First-principles data

Task: estimate the PET-OMat-S (machine-learned potential) result for AuCu₂Bi₃ in P-3m1, #164.
Answer: arithmetic mean of the Voigt and Reuss shear moduli 17.16 GPa, Hill-averaged Young's modulus 47.44 GPa, C11 85.40 GPa, C12 63.76 GPa, C13 48.71 GPa and C33 111.3 GPa

Task: estimate the r2SCAN result for Be₂ZnF₆ in C222, #21.
Answer: longest Be–X distance (X = first-shell neighbor) 1.547 Å

Q: What does PBEsol give for Ta2Se8I in I422 (-0.8% biaxial strain in the (001) plane)?
A: The E_strain is 0.670 meV per atom and the average in-plane stress (σxx + σyy)/2 (tensile > 0) is -0.533 GPa.

Q: What does PBE give for Na₃Cl₂I in P-3m1, #164 ((0001) biaxial strain, ε = +1.6%)?
A: The relative change in the (0001) interplanar spacing is -1.327 %.

Q: What does PBEsol give for LaPb₂TaO₆ in C2/m, #12?
A: The mean atomic volume is 15 Å³ per atom.

Q: What does MACE-MPA-0 (machine-learned potential) give for LuNbO₄ in Cmmm, #65?
A: The mean atomic volume is 13 Å³ per atom.

Q: What does PET-OMat-S (machine-learned potential) give for IrCo₄Al₇ in Pmmm, #47 ((001) biaxial strain, ε = -0.5%)?
A: The E_strain is 0.865 meV per atom and the average in-plane stress (σxx + σyy)/2 (tensile > 0) is -1.864 GPa.

Q: What does MACE-MPA-0 (machine-learned potential) give for TaTiGe₂Si₂ in F222, #22?
A: The bulk modulus K is 170 GPa.

Task: estimate the PET-OMAD-S (machine-learned potential) result for ordered Zr₀.₅Hf₀.₅O₂ in P-4m2, #115 (remark: without LO-TO splitting).
Answer: ω_max(Γ) 638 cm⁻¹

Task: estimate the r2SCAN result for hcp Zn (pressure: 15 GPa).
Answer: unit-cell edge length a 2.609 Å, c-axis length 4.248 Å, ρ 8.671 g/cc, mean nearest-neighbour (NN) spacing 2.604 Å, shortest Zn–neighbor distance in the first coordination shell 2.604 Å and longest Zn–X distance (X = first-shell neighbor) 2.604 Å
In experiments on Zn (P63/mmc) at ambient pressure, a = 2.665, c = 4.947 Å (293 K). In experiments on Zn (hcp, P63/mmc) at ambient pressure, the density is 7133 kg/m³ (298 K).

Task: estimate the GW (G₀W₀@LDA) result for tetragonal ZrO₂.
Answer: computed minimum vertical band gap 5.930 eV
In experiments on ZrO2 (tetragonal, P42/nmc), the smallest direct gap is 5.87 eV (film, nanostructure, 5 nm layers in Al2O3 nanolaminate, Al2O3 absorption subtracted, optical transmission and reflection).

Task: estimate the rev-vdW-DF2 result for Ga₂BP₃ in P3m1, #156.
Answer: directionally averaged hole effective mass (harmonic mean) 0.240 m_0

Q: What does PBE give for Na₂PtO₂ in Immm, #71 (uniaxial strain ε = +0.5% along [001])?
A: The longest O–X distance (X = first-shell neighbor) is 2.069 Å and the average strain perpendicular to the loading direction is -0.106 %.

Task: estimate the PBEsol result for Bi₂CrIrO₆ in P4mm, #99.
Answer: ΔHf -1.1 eV/atom

Task: estimate the LDA result for wurtzite BeTe (uniaxial strain ε = +0.75% along [11-20]).
Answer: computed minimum vertical band gap 2.757 eV
Measurements on unstrained BeTe (F-43m) find a smallest direct gap of 4.1 eV (298 K).

Task: estimate the GFN1-xTB (tight binding) result for Ga₃Al₄As₇ in R3m, #160 (R3m configuration, 43% heteroatomic pairs).
Answer: mean atomic volume 23 Å³ per atom

Task: estimate the PBE result for Ta2Nb3N5 in Cm (+2% biaxial strain in the (001) plane, other dimensions held).
Answer: E_strain 20.47 meV per atom and average in-plane stress (σxx + σyy)/2 (tensile > 0) 14.54 GPa

Task: estimate the PBE result for Nb₂Mo₅ in Fmmm, #69 (uniaxial strain ε = -1% along [100]).
Answer: density of states within about 0.2 eV of the Fermi energy 0.533 states/eV per atom

Q: What does r2SCAN give for orthorhombic perovskite YGaO₃?
A: The computed band gap Eg is 4.7 eV.

Q: What does PBEsol give for TaNbCN in R3m, #160 ((10-10) biaxial strain, ε = -2%)?
A: The c-axis length is 15.07 Å, the ρ is 11.79 g/cc, the mean nearest-neighbour (NN) spacing is 2.158 Å, the shortest Nb–neighbor distance in the first coordination shell is 2.147 Å, the longest Nb–X distance (X = first-shell neighbor) is 2.278 Å and the relative change in the (10-10) interplanar spacing is 1.465 %.

Task: estimate the PET-OMat-S (machine-learned potential) result for a 2D slab of WNbS₃Se (uniaxial strain of -1.5% in the sheet plane, transverse to the shortest primitive vector).
Answer: E_strain 2.130 meV per atom and in-plane uniaxial stress (+ tensile, − compressive) -1.436 N/m

Task: estimate the PET-OMat-S (machine-learned potential) result for CaSi₂ in P4₁32, #213.
Answer: mean atomic volume 22 Å³ per atom
Measurements on CaSi2 (P-3m1) find a volume of 22.25 Å³/atom (diffraction).

Task: estimate the LDA result for SnZnGe₂N₄ in Cm, #8.
Answer: computed band gap Eg 0.2 eV

Q: What does PET-OMat-S (machine-learned potential) give for Pt₂LaZn in P4/mmm, #123?
A: The mean atomic volume is 20 Å³ per atom.

Q: What does PBE give for ScPb₂TaO₆ in P4/mmm, #123?
A: The mean atomic volume is 14 Å³ per atom.

Task: estimate the PBEsol result for a sheet of InSbTe3 (on the lattice of BiSbTe3) (remark: doubtful).
Answer: electron work function 5.3 eV

Task: estimate the LDA result for WVS4 in P-6m2.
Answer: density of states within about 0.2 eV of the Fermi energy 0.490 states/eV per atom and largest on-site spin moment 0.000 μB

Task: estimate the PBEsol result for Ga₃PAsSb in Imm2, #44.
Answer: unit-cell edge length a 4.060 Å, cell length b 4.061 Å, c-axis length 17.18 Å, ρ 5.124 g/cc and mean nearest-neighbour (NN) spacing 2.455 Å

Q: What does r2SCAN give for ordered AlP₀.₅Sb₀.₅ in P3m1, #156 (uniaxial strain ε = -0.5% along [11-20])?
A: The mean atomic volume is 25 Å³ per atom.

Q: What does LDA give for InB₅N₃P₃ in Amm2, #38?
A: The directionally averaged hole effective mass (harmonic mean) is 0.102 m_0.

Task: estimate the PBE result for PtAs₂ in C2/c, #15.
Answer: Debye temperature (elastic) 274.9 K
When PtAs2 (Pa-3) is measured, the Debye temperature is 325 K (approximate).

Task: estimate the PET-OMat-S (machine-learned potential) result for ordered Si₀.₃₇₅Ge₀.₆₂₅ in Pm, #6.
Answer: ΔHf 0.0 eV/atom